First-principles data

[DFT-r2SCAN] In₃PSb₂ in P3m1, no. 156: volume = 31.9 Å³ per atom
[r2SCAN+D3(BJ)] ordered Cs₀.₅Rb₀.₅H in R-3m, no. 166: volume = 28.9 Å³ per atom
[DFT-PBEsol] L12 Pd₃Au: volume = 15.1 Å³ per atom
[SCAN] vanadium nitride in P6₃mc, no. 186: volume = 10.5 Å³ per atom [experiment: VN (Fm-3m): volume = 8.79 Å³/atom (diffraction)]
[PET-OMAD-S (machine-learned potential)] ordered Si₀.₅Ge₀.₅O₂ in Cmmm, no. 65: volume = 8.6 Å³ per atom
[DFT (LDA)] ReAu₂Cl₆ in R-3, no. 148 (remark: not the ground state; doubtful): volume = 19.9 Å³ per atom
[SevenNet-0 (machine-learned potential)] WCrN₂ in P-3m1, no. 164: volume = 9.4 Å³ per atom
[SevenNet-l3i5+D3(BJ) (machine-learned potential)] ordered SrHf₀.₅Ti₀.₅O₃ in I4/m, no. 87: volume = 12.8 Å³ per atom
[PBE+D3(BJ)] AlB2P3 in P-6m2: volume = 15.4 Å³ per atom
[DFT-PBEsol] Hg2SSe in P3m1: volume = 27.3 Å³ per atom
[MS2] GaB₄As₅ in Imm2, no. 44, at a pressure of 0.5 GPa: volume = 15.0 Å³ per atom
[PET-MAD-S 1.6 (machine-learned potential)] NaAgO in I4/mmm, no. 139, uniaxial strain ε = +1% along [001]: volume = 17.1 Å³ per atom [experiment: unstrained NaAgO (I4/mmm): volume = 17.43 Å³/atom (diffraction)]
[PET-OMat-S (machine-learned potential)] cubic lanthanum scandate: volume = 13.5 Å³ per atom [experiment: LaScO3 (Pnma): volume = 13.31 Å³/atom (diffraction)]
[PET-OMAD-S (machine-learned potential)] Ga₃Al₃AsSb₅ in P3m1, no. 156: volume = 27.9 Å³ per atom
[DFT-PBEsol] SnP3 in R-3m: volume = 20.1 Å³ per atom [experiment: volume = 20.65 Å³/atom (diffraction)]
[MACE-MPA-0 (machine-learned potential)] Ge₅Si₉ in C2, no. 5: volume = 21.3 Å³ per atom
[PBE+U] AgMnOF₃ in P2₁, no. 4: volume = 13.3 Å³ per atom
[LAK] ordered GaP₀.₇₅Sb₀.₂₅ in Amm2, no. 38, uniaxial strain ε = +1% along [100]: volume = 23.4 Å³ per atom
[MACE-MPA-0 (machine-learned potential)] NaTiNBr in R3m, no. 160, biaxially strained by -1.5% in the (0001) plane: volume = 16.3 Å³ per atom
[PET-OMat-S (machine-learned potential)] Zn₃TlPAs₂ in P-6m2, no. 187, biaxially strained by -0.5% in the (0001) plane: volume = 22.2 Å³ per atom
[DFT-PBEsol] Ru₃Co in Imm2, no. 44, uniaxial strain ε = -3% along [010]: volume = 12.4 Å³ per atom
[PET-OMat-S (machine-learned potential)] Ge5Si3 in P3m1, +3% biaxial strain in the (0001) plane: volume = 23.6 Å³ per atom
[DFT-PBEsol] In₃Ga₂AlSb₆ in Cm, no. 8: volume = 31.7 Å³ per atom
[DFT-r2SCAN] ordered Mg₀.₂₅Hg₀.₂₅Zn₀.₅Te in P-4m2, no. 115, uniaxial strain ε = -2.25% along [100]: volume = 31.2 Å³ per atom